Simulation summary

RbPbI2Br (space group P4/mmm) (at 1 GPa) was studied in DFT (PBEsol), where its volume equals 43.6 Å³/atom. rhombohedral InBi2FeO6 (space group R3) was studied in DFT (PBE), where its volume equals 14.2 Å³/atom. Within PET-MAD-S 1.6 (machine-learned potential), trigonal ordered CdSe0.5Te0.5 (space group P3m1) ((0001) in-plane biaxial strain of +3%) is found to have a volume of 33.2 Å³/atom. beta-quartz SiO2 (under uniaxial strain of +2% in the [0001] direction) was studied in DFT (PBEsol), where its volume equals 13.9 Å³/atom. Experimentally, unstrained SiO2 (P6222) has a volume of 13.23 Å³/atom (diffraction). Within PET-OMat-S (machine-learned potential), orthorhombic Zr2MoRu3Si3 (space group Amm2) (under uniaxial strain of -1% in the [100] direction) is found to have a volume of 15.3 Å³/atom. 2H-AgCoO2 (space group P63/mmc) was studied in PET-OMat-S (machine-learned potential), where its volume equals 11.2 Å³/atom. cubic CdS (space group F-43m) (P = 4 GPa) was studied in Stillinger-Weber (force field), where its volume equals 23.4 Å³/atom. As measured, CdS (F-43m) at ambient pressure has a volume of 24.81 Å³/atom (diffraction). CrAu4 (space group I4/m) (+0.5% uniaxial strain along [100]) was studied in MACE-MPA-0 (machine-learned potential), where its volume equals 17.6 Å³/atom.